Compound  Space group  Case  Method  Remark  Result  experimental value
rutile MgF$_2$  -  on the r2SCAN structure  G₀W₀@r2SCAN  -  calculated minimum direct energy gap 12.57 eV  band gap = 12.0 eV
CaTa$_4$O$_{11}$  #182  -  rev-vdW-DF2  -  volume per atom 13.0 Å^3/atom  volume = 12.81 Å³/atom (diffraction)
cubic Ag$_2$MoO$_4$  -  -  r2SCAN0  -  volume per atom 14.4 Å^3/atom  volume = 14.45 Å³/atom (298 K, diffraction)
KAsSe2  Cc  -  HSE06  -  lattice parameter a 7.867 angstrom; unit-cell edge length b 11.195 angstrom; cell parameter along the c axis 12.731 angstrom; lattice angle β 106.76 °  -
Mo$_5$Ge$_3$  #193  -  LDA  -  volume per atom 14.7 Å^3/atom  -
La$_2$O$_2$Te  #139  on the r2SCAN structure  DD-RSH-CAM with spin-orbit coupling  -  calculated VBM–CBM gap 2.88 eV  -
beta-SeCl$_4$  -  -  PET-OMATPES (a learned potential that was trained on r2SCAN), at its own relaxed structure and not DFT's  -  E$_{form}$ -0.44 eV atom⁻¹  formation enthalpy = -0.3905 eV/atom (298 K)
CsGdCdSe3  Cmcm  -  vdW-DF-cx  -  E$_{form}$ -1.40 eV atom⁻¹  -
MgAl$_2$O$_4$ spinel  -  -  RPBE  -  lattice parameter a 8.235 angstrom  a = 8.103 Å (spinel)
CdGeP$_2$ chalcopyrite  -  on the r2SCAN structure  CAM-B3LYP  -  calculated VBM–CBM gap 4.04 eV  band gap = 1.72 eV (chalcopyrite)
zircon DyVO$_4$  -  -  revTPSS  -  volume per atom 13.4 Å^3/atom  volume = 13.42 Å³/atom (diffraction)
Re$_2$C  #194  -  PBE+D3  -  incompressibility 421 GPa  bulk modulus = 375 GPa (single crystal, single-crystal XRD under compression)
C16 Zr2Ni  I4/mcm  -  HSE06  -  E$_{form}$ -0.27 eV atom⁻¹  formation enthalpy = -93.61 kJ/mol (298 K, direct synthesis calorimetry)
Cd$_4$P$_2$I$_3$  #61  -  HSEsol  -  lattice parameter a 12.522 angstrom; unit-cell edge length b 12.913 angstrom; cell parameter along the c axis 12.613 angstrom  a = 12.654, b = 12.89, c = 12.725 Å (diffraction, on the paper's own axes)
rock-salt ZrN  Fm-3m  -  BEEF-vdW  -  elastic stiffness constant C$_{33}$ 520 GPa; elastic stiffness constant C$_{44}$ 114 GPa; elastic stiffness constant C$_{66}$ 114 GPa  C44 = 138 GPa (rock salt)
rock-salt CaSe  -  -  r2SCAN-L  -  E$_{form}$ -2.23 eV atom⁻¹  formation enthalpy = -364 kJ/mol (cubic)
Ti$_2$GeC MAX phase  #194  -  SCAN  -  E$_{form}$ -0.91 eV atom⁻¹  -
K3NaSn3Se8  P4/nbm  -  BLYP  -  lattice parameter a 8.677 angstrom; cell parameter along the c axis 14.196 angstrom  -
Ni$_3$(BO$_3$)$_2$  #58  -  PBE  -  clamped-ion dielectric permittivity ε(∞) 6.38  -
KFeO2  Pbca  -  rVV10  -  E$_{form}$ -1.69 eV atom⁻¹  formation enthalpy = -691 kJ/mol (298 K, thermochemical tables)
NaCl-type NaI  -  -  BLYP  -  calculated minimum direct energy gap 3.49 eV  band gap = 5.8 eV
NbI$_5$  #2  on the r2SCAN+rVV10 structure  HSE06  -  calculated VBM–CBM gap 1.30 eV  NbI5 (phase not stated): band gap = 1.0 eV
W$_5$B$_{21}$  #176  -  r2SCAN0  perhaps far from converged in the k-mesh  modulus of elasticity in shear (isotropic) 274 GPa; E (polycrystalline average) 634 GPa; Poisson's ratio (polycrystalline average) 0.159  -
cubic Laves phase PrPt$_2$  -  -  HSE06  -  lattice parameter a 7.771 angstrom  a = 7.711 Å (MgCu2 type)